SrGa2P2 (#194)
functional: HSE06@PBE
calculated minimum direct band gap: 0.913 eV

Ba2ScBiO6 (#123)
functional: PBE0
remark: doubtful: the step to a band edge, which was taken from another method's bands, may not hold here
calculated minimum direct band gap: 0.802 eV

ordered Sn0.5Si0.5C (#156)
functional: HSE06@PBE
calculated minimum direct band gap: 2.480 eV

BaBiO2Cl (#63)
functional: PBE0@PBE
calculated minimum direct band gap: 5.256 eV
experiment: band gap 3.71 eV (powder, UV-vis diffuse reflectance)

hawleyite (CdS), +3% biaxial strain in the (001) plane
functional: GW (G0W0 from PBE)
calculated minimum direct band gap: 1.605 eV
experiment: unstrained CdS (sphalerite, F-43m): band gap 2.4 eV

K2Se3 (#36)
functional: PBEsol
calculated minimum direct band gap: 0.786 eV

SnSSe (#8), +2% biaxial strain in the (001) plane
functional: LDA
calculated minimum direct band gap: 0.743 eV

elpasolite Rb2KInF6
functional: HSE06@PBE
calculated minimum direct band gap: 7.786 eV